Within HSE06 hybrid DFT, Sr2SiO4 (strontium orthosilicate) (I4/mmm) (at the lattice parameters of Ca2SiO4) is found to have a computed VBM–CBM gap of 5.73 eV.
Within DFT-LDA, AgCuSn (Cc) (at the lattice parameters of AgCuAl) is found to have a computed VBM–CBM gap of 0.00 eV.
Cs2ScAlTe4 (C2) was studied in GAM, where its computed VBM–CBM gap equals 1.83 eV.
Within GW (G0W0@PBE), PtSi (Pm-3m) is found to have a computed VBM–CBM gap of 0.00 eV. Measurements on PtSi (phase not stated) find a band gap of 0 eV (metallic, no gap).
Sc4Ru (I4/m) was studied in r2SCAN meta-GGA, where its computed VBM–CBM gap equals 0.00 eV.
Sn3Ge2Si (P3m1) was studied in DFT-LDA, where its computed VBM–CBM gap equals 0.00 eV.
Within r2SCAN meta-GGA, TiRuGa (Imma) (on the lattice of ScRuGa) is found to have a computed VBM–CBM gap of 0.00 eV.
Within HSE06 hybrid DFT, MgTi4AlC2 (P-6m2) (at the lattice parameters of MgV4AlC2) is found to have a computed VBM–CBM gap of 0.00 eV.
SrPtSi3 (I4mm) was studied in DFT (PBEsol), where its computed VBM–CBM gap equals 0.00 eV.
MgHf2N (C2/m) was studied in HSE06 hybrid DFT, where its computed VBM–CBM gap equals 0.00 eV.
WNbGe2Si2 (Cm) was studied in HSE12s+SOC, where its computed VBM–CBM gap equals 0.00 eV.
Within rev-vdW-DF2, CaAgCuSi2 (F222) is found to have a computed VBM–CBM gap of 0.00 eV.
PdCoO2 delafossite (at 7.5 GPa) was studied in TM, where its computed VBM–CBM gap equals 0.00 eV. As measured, PdCoO2 (R-3m) at ambient pressure has a band gap of 0 eV (a metal, no gap).
Within r2SCAN meta-GGA, ordered Cd0.5Hg0.5Se0.5Te0.5 (R3m) (+3% equibiaxial strain in (0001)) (remark: doubtful: the gap is so narrow that the bands may be crossed or inverted) is found to have a computed VBM–CBM gap of 0.02 eV.
Within HSE06 hybrid DFT, HfSeH2 (Pmn21) is found to have a computed VBM–CBM gap of 0.63 eV.
Within HSE06 hybrid DFT, HgBe4S2Te3 (R3m) is found to have a computed VBM–CBM gap of 0.54 eV.
ordered Ge0.75Sn0.25Te (I-42m) was studied in HSE06 hybrid DFT, where its computed VBM–CBM gap equals 0.00 eV.
Within HSE06 hybrid DFT, ordered Cd0.4Hg0.6Se (R3m) is found to have a computed VBM–CBM gap of 0.35 eV.
Within r2SCAN meta-GGA, Al3B3As4Sb2 (P3m1) (+1.5% (0001) biaxial strain, out-of-plane dimension fixed) is found to have a computed VBM–CBM gap of 0.00 eV.
SrO3 (Aea2) was studied in DD-PBE0, where its computed VBM–CBM gap equals 6.48 eV.
MgAsSe2Br (C2/m) (on the lattice of MgSbSe2Br) was studied in HSE06 hybrid DFT, where its computed VBM–CBM gap equals 1.60 eV.
Zr2Si (dizirconium silicide) (I4/mcm) (+1.6% (001) biaxial strain, out-of-plane dimension fixed) was studied in r2SCAN meta-GGA, where its computed VBM–CBM gap equals 0.00 eV. Experiment gives unstrained Zr2Si (tetragonal, I4/mcm) a band gap of 0 eV (metallic, no gap).
Within M06-SX, MgYPdAg (F-43m) is found to have a computed VBM–CBM gap of 0.00 eV.
HfNbPd4 (Pmmm) (on the lattice of TaNbPd4) was studied in DFT-LDA, where its computed VBM–CBM gap equals 0.00 eV.
CoNiAg4 (P4/mmm) was studied in PBEsol+SOC, where its computed VBM–CBM gap equals 0.00 eV.
Within DFT (PBEsol), GeZr3C3Sn (Amm2) (at the lattice parameters of GeTa3C3Sn) is found to have a computed VBM–CBM gap of 0.00 eV.
Ga2CS (I-42d) was studied in HSEsol, where its computed VBM–CBM gap equals 2.43 eV.
In3Ga5P2As6 (R3m) (+1.6% biaxial strain in the (0001) plane) was studied in DFT-LDA, where its computed VBM–CBM gap equals 0.00 eV.
Within DFT (PBEsol), Pb3Nb2O8 (R-3m) is found to have a computed VBM–CBM gap of 2.91 eV. Measurements on Pb3Nb2O8 (phase not stated) find a band gap of 2.72 eV.
WZ aluminum arsenide (at 4 GPa) was studied in HSE06 hybrid DFT, where its computed VBM–CBM gap equals 2.40 eV. In experiments on AlAs (F-43m) at ambient pressure, the band gap is 2.17 eV (300 K, indirect).
Within HSE12s, hcp ruthenium (P63/mmc) is found to have a computed VBM–CBM gap of 0.00 eV. Measurements on it find a band gap of 0 eV (hexagonal, a metal, no gap).
TlAlPAs (Cc) was studied in SOGGA11-X, where its computed VBM–CBM gap equals 2.66 eV.